DFT results

GGA-PBEsol gives the cobalt nickel boride CoNiB2 (P21/m) a volume per atom of 7.7 A^3/atom.
GGA-PBEsol gives In4PSb3 (Pmm2) a volume per atom of 32.1 A^3/atom.
PET-OMat-S (machine-learned potential) gives the gallium aluminum phosphide Ga4AlP5 (Imm2) (-3.6% (001) biaxial strain) a volume per atom of 20.0 A^3/atom.
r²SCAN gives CsCl-type TlI (Pm-3m) a volume per atom of 38.2 A^3/atom. Measurements on it find a volume of 36.99 Å³/atom (diffraction).
PET-OMat-S (machine-learned potential) gives intermetallic MoCrBi4 (C2) (under uniaxial strain of +1% in the [001] direction) a volume per atom of 26.9 A^3/atom.
LDA predicts that zinc-blende indium antimonide (F-43m) (under uniaxial strain of -0.8% in the [111] direction) has a volume per atom of 33.9 A^3/atom. When unstrained InSb (F-43m) is measured, the volume is 33.85 Å³/atom (diffraction).
r²SCAN gives the lanthanum tantalum selenide LaTaSe4 (Cmc21) (at 0.5 GPa) a volume per atom of 26.4 A^3/atom.
PBEsol+D3(BJ) gives RbCaBr2I (Pmma) a volume per atom of 36.8 A^3/atom.
PET-MAD-S 1.6+D3(BJ) (machine-learned potential) gives BaAuTeF (P4/nmm) a volume per atom of 23.8 A^3/atom.
BLYP gives La2PN (P4/mmm) a volume per atom of 24.7 A^3/atom.
r²SCAN predicts that the calcium hafnium nitride Ca4HfN4 (P-1) has a volume per atom of 16.9 A^3/atom.
GGA-PBE gives the tantalum titanium nitride TaTiN (P4/nmm) (+1% (100) biaxial strain) a volume per atom of 12.9 A^3/atom.
GGA-PBE predicts that the vanadium titanium silicide VTiSi2 (P21/m) has a volume per atom of 14.1 A^3/atom.
SevenNet-0 (machine-learned potential) gives the lanthanum lutetium aluminum oxide LaLuAl2O6 (I-42m) (at 3 GPa) a volume per atom of 10.4 A^3/atom.
GGA-PBEsol predicts that lithium zinc thiophosphate (LiZnPS4) (I-4) has a volume per atom of 20.8 A^3/atom. Experimentally, it has a volume of 20.96 Å³/atom (diffraction).
r²SCAN predicts that Ni2P (Fm-3m) has a volume per atom of 11.7 A^3/atom. In experiments on Ni2P (P-62m), the volume is 11.17 Å³/atom (diffraction).